DFT results

Formula	Space group	Case	Method	Remark	Result	experiment
scandium trichloride (ScCl3)	R-3, #148	-	LDA	doubtful	conduction-band effective mass 2.34 mₑ	-
Mg3SeTe2	P3m1, #156	ε_biax = +1% in the (0001) plane, all other strains zero	PBEsol	-	strain energy 1.639 meV per atom; ⟨σ_∥⟩ (tension positive) 0.864 GPa	-
lanthanum oxyselenide (La2O2Se)	P-3m1, #164	ε_biax = -3% in the (0001) plane, all other strains zero	PBE	-	min. optical phonon freq. at Γ (imag. as negative) 105.2 cm^-1	-
BaTi2SnO6	P4/mmm, #123	-	r2SCAN	-	mean atomic volume 12.4 Å³/atom	-
PbB2SnO6	R-3, #148	-	MACE-MPA-0 (machine-learned potential)	-	C44 39.51 GPa; polycrystalline Poisson's ratio ν (Hill average) 0.314; longitudinal sound speed in the polycrystalline material 5.403 km s⁻¹; aggregate shear-wave velocity V_S 2.813 km s⁻¹; Θ_D (elastic) 403.2 K	-
YScAlN3	Cm, #8	-	PBEsol	-	average nearest-neighbor distance at the 6-coordinate Al site 2.193 Å	-
NiAl2	Immm, #71	-	PBE	-	N(E) within ~0.2 eV of E_F 0.266 states/eV per atom; average electron speed at the Fermi level 7.721 10⁵ m/s	-
Rb2MnSe2	Ibam, #72	-	PBE	-	net magnetization 1.00 Bohr magnetons per atom	-
Y2TaNbO8	C2	-2.4% biaxial strain in the (010) plane	PBEsol	-	d_max from Y to its first coordination shell 2.439 Å; strain perpendicular to the (010) plane 2.016 %	-
CdZnO2	P3m1, #156	+1% biaxial strain parallel to (0001)	r2SCAN	doubtful: it includes the strain energy of another functional's geometry	strain energy 5.871 meV per atom	-
HfWN2	P-6m2, #187	-	PBEsol	doubtful: it includes the strain energy of another functional's geometry	enthalpy of formation -1.05 eV per atom	-
K2IBr	P4/mmm, #123	-	r2SCAN	-	mean atomic volume 40.3 Å³/atom	-
Pb2SiSe4	P2_1/c, #14	under uniaxial strain of +2% in the [001] direction	MACE-MPA-0 (machine-learned potential)	-	strain energy 0.594 meV per atom; longitudinal stress in uniaxial tension (+) or compression (−) 0.296 GPa	-
KNbS3	R3m, #160	under uniaxial strain of +1.5% in the [0001] direction	PBE	-	lattice parameter a 6.901 Å; c-axis length 8.836 Å; crystallographic density D_x 3.120 g/cm³; average nearest-neighbor distance 2.510 Å; minimum distance from S to its nearest neighbors 2.275 Å; d_max from S to its first coordination shell 2.275 Å	-
ScGa2BP4	Pm, #6	under 8 GPa	GLLB-SC	-	conduction-band effective mass 0.52 mₑ	-
MoReS2Se2	P-6m2, #187	+1% biaxial strain parallel to (0001)	r2SCAN+D3(BJ)	-	lattice parameter a 3.226 Å; c-axis length 12.58 Å; crystallographic density D_x 7.380 g/cm³; average nearest-neighbor distance 2.466 Å; minimum distance from S to its nearest neighbors 2.416 Å; d_max from S to its first coordination shell 2.416 Å	-
HfTa2O6	I4/mmm, #139	-	MACE-MPA-0 (machine-learned potential)	-	Voigt–Reuss–Hill shear modulus 63.04 GPa; modulus of elasticity (Hill average) 176.5 GPa; C11 394.4 GPa; C12 316.5 GPa; C13 175.0 GPa; C33 529.6 GPa	-
cubic perovskite calcium metastannate	Pm-3m, #221	-	LDA	-	conduction-band effective mass 0.22 mₑ	-
Ca2CrO3F	P4/nmm, #129	-	PBE+U	-	net magnetization 0.00 Bohr magnetons per atom	-
Hf2ZrNbO8	Pmm2, #25	-	SevenNet-l3i5 (machine-learned potential)	without LO-TO splitting	top zone-centre optical mode 645 cm^-1	-
Rb3CoF5	P4/mbm, #127	-	r2SCAN	-	net magnetization 0.33 Bohr magnetons per atom	-
Li2BiNbO6	Amm2, #38	uniaxial ε_[010] = +3%, ε_⊥ = 0	LAK	-	calculated E_g 0.80 eV	-
Ba2BiSbO6	C2/m, #12	-	SevenNet-0 (machine-learned potential)	-	mean atomic volume 16.2 Å³/atom	volume = 15.54 Å³/atom (diffraction)
In7AlP7As	Pm, #6	+0.5% biaxial strain parallel to (001)	r2SCAN	-	lattice parameter a 7.230 Å; lattice parameter b 4.174 Å; c-axis length 13.74 Å; crystallographic density D_x 4.566 g/cm³; average nearest-neighbor distance 2.515 Å; minimum distance from In to its nearest neighbors 2.535 Å	-
SrMnSbF	P4/nmm, #129	-	PBEsol	-	maximum local spin moment 3.512 μB	-
Na2Au2TeSe	P4mm, #99	-	LDA	-	enthalpy of formation -0.41 eV per atom	-
Ag2CuSn	P-6m2, #187	under 8 GPa	r2SCAN	-	ΔV/V_0 -7.282 %	-
thallium gallium ditelluride (TlGaTe2)	-	atomically thin sheet, uniaxial strain of -1.5% in the sheet plane, transverse to the shortest primitive vector	PBE	-	calculated E_g 0.51 eV	-
AuScAg2	Fm-3m, #225	at the lattice parameters of AuScZn2	PBEsol	-	min. optical phonon freq. at Γ (imag. as negative) 164.7 cm^-1	-
Sn2GeSiO8	Cmmm, #65	-	PBEsol	-	mean atomic volume 10.4 Å³/atom	-
rock salt carborundum	Fm-3m, #225	-	SevenNet-0 (machine-learned potential)	-	energy per atom referenced to the R3m structure 737.2 meV per atom	-
Nb3WO8	P2/m, #10	under uniaxial strain of -3% in the [010] direction	PBEsol	doubtful	strain energy 10.59 meV per atom	-